Computed values

PdCo2 in P4/mmm, on the lattice of Co2Cu | WC | net magnetization: 1.3 μB/atom
CaBaTi2O6 in P4/mmm | PBE | volume: 12 Å³ per atom
fluorite-type In2Pt, +1% biaxial strain in the (001) plane | PBEsol (remark: without LO-TO splitting) | highest optical phonon frequency at Γ: 142 1/cm
Hg2AsI in R-3m | PET-MAD-S 1.6 (machine-learned potential) | GH: 5.64 GPa | E_VRH: 16.22 GPa | elastic stiffness constant C11: 52.40 GPa | elastic stiffness constant C12: 39.54 GPa | elastic stiffness constant C13: 33.37 GPa | elastic stiffness constant C33: 67.93 GPa
hexagonal dinickel silicide | r2SCAN | near-Fermi-level density of states (DOS, window half-width ≈ 0.2 eV): 0.533 states/eV per atom
InBAl2N4 in P3m1 | PBE | density: 4.550 g/cm³ | average nearest-neighbor distance ⟨dNN⟩: 1.801 angstrom | a: 3.115 angstrom | c: 10.23 angstrom | ⟨dNN⟩ (B site, 4-fold coordination): 1.778 angstrom
cubic strontium hafnium oxide | GW (G₀W₀@LDA) | calculated min. direct gap: 6.152 eV; vs lab value: SrHfO3 (Pnma): band gap = 6.1 eV (film, spectroscopic ellipsometry)
MoSeTe in P-3m1 | HSE06@PBE | calculated Eg: 0.8 eV